PBEsol predicts that Al2Ga2TiO8 (C2/m) (remark: doubtful) has a me* of 2.00 m0.
SG4 gives cesium hexafluorobromate(V) (R3̄m, #166) (remark: without LO-TO splitting) a maximum zone-center phonon frequency (no LO-TO splitting) of 548 cm^-1. Experiment gives CsBrF6 (R-3) a highest zone-centre phonon of 562 cm⁻¹ (powder, Raman).
LDA (VWN) gives rock-salt hafnium(III) nitride (Fm3̄m, #225) (+2.4% uniaxial strain along [111]) a N(E) within ~0.2 eV of EF of 0.308 states/eV per atom and an average band velocity magnitude at EF of 10.54 10⁵ m/s.
LDA gives Hf3TeSe8 (R-3m) a hole effective mass mh* harmonically averaged over directions of 0.597 m0.
r2SCAN gives Cs₂NaTaTe₄ (I4̄2m, #121) a static εr of 7.7.
r2SCAN predicts that Ga3AlSbP3 (Pm) (on the lattice of Ga3AlSbAs3) has a min. optical phonon freq. at Γ (imag. as negative) of 61.08 cm^-1.
PET-MAD-S 1.6 (machine-learned potential) gives Zr2P2O (C2/m) (-1% biaxial strain in the (100) plane) a strain energy of 2.696 meV atom⁻¹ and a ⟨σ∥⟩ (tension positive) of -2.283 GPa.
r2SCAN predicts that NbRuP (F-43m) has a me* of 0.29 m0.
HISS predicts that SnGe (Cm, #8) (on the lattice of AlGe) has a theoretical energy band gap of 0.00 eV.
HSE06 gives LaTiPt₂Zn (I4̄m2, #119) (+0.75% biaxial strain in the (100) plane) a cell volume per atom of 19.9 Å3/atom.
LDA+SOC gives Mg₃NbN₃ (Cmcm, #63) a cell volume per atom of 12.6 Å3/atom.
HSE06 gives V2SSeTe2 (P3m1) a theoretical energy band gap of 0.00 eV.